| Crystal | Symmetry | Case | measured | Functional | Remark | K0 [GPa] |
|---|---|---|---|---|---|---|
| strontium tin sulfide (Sr3SnS) | No. 221 | - | - | optB88-vdW | - | 37 |
| Mg2IrO4 | P2/m | - | - | SevenNet-0 (machine-learned potential) | - | 122 |
| Ta2NbW5 intermetallic | No. 65 | - | - | PBEsol | - | 277 |
| Sc4AgGa2In intermetallic | No. 166 | - | - | PET-OMat-S (machine-learned potential) | - | 74 |
| CsHAs2MoO9 | P21/c | - | - | PET-OMat-S (machine-learned potential) | - | 19 |
| lanthanum yttrium oxide (LaY2O4) | No. 63 | on the lattice of LaSc2O4 | - | PBEsol | - | 278 |
| MnGe | P6/mmm | - | MnGe (cubic B20, P213): bulk modulus 106 GPa (powder, neutron diffraction under pressure) | r2SCAN | - | 127 |
| niobium disilicide (NbSi2) | No. 63 | - | NbSi2 (P6222): bulk modulus 191.5 GPa (single crystal, resonant ultrasound spectroscopy) | HSE06 | - | 171 |
| cadmium tin telluride (CdSnTe2) | No. 123 | on the lattice of PbSnTe2 | - | r2SCAN | - | 27 |
| Cs2SnBr4I2 | I4/mmm | on the lattice of Cs2SnCl4I2 | - | PBEsol | - | 20 |
| HfPdNiGa | F-43m | on the lattice of TiPdNiGa | - | PBEsol | - | 256 |
| Y4Ru4Ga | C2/m | on the lattice of Y4Co4Ga | - | r2SCAN | - | 112 |
| iron ruthenium silicide (FeRu5Si4) | No. 123 | - | - | PET-OMat-S (machine-learned potential) | not the ground state | 233 |
| YZrN2 | P4/mmm | - | - | AM05 | - | 215 |
| ZrTaTi6 intermetallic | No. 38 | - | - | r2SCAN | - | 121 |
| magnesium iron arsenide (MgFe6As4) | No. 187 | - | - | PET-OMat-S (machine-learned potential) | - | 162 |
| Na2LaSbSe4 | No. 10 | - | - | PET-MAD-S 1.6 (machine-learned potential) | - | 36 |
| Ga2Al3N3P2 | R3m | - | - | SevenNet-0 (machine-learned potential) | - | 85 |
| Mg2Sc2Cu intermetallic | No. 139 | - | - | PET-OMat-S (machine-learned potential) | - | 51 |
| CsNa2BiSe4 | I-42m | - | - | vdW-DF-cx | - | 20 |
| hafnium palladium platinum germanide (Hf2PdPtGe2) | No. 26 | - | - | MACE-MPA-0 (machine-learned potential) | - | 180 |
| Hf3ZrCN2 | R3m | - | - | PET-OMAD-S (machine-learned potential) | - | 186 |
| Ta4Ru2NiAl9 intermetallic | No. 99 | - | - | PET-OMat-S (machine-learned potential) | - | 150 |
| rubidium calcium bromide (Rb2CaBr4) | No. 139 | - | - | PET-OMat-S (machine-learned potential) | - | 15 |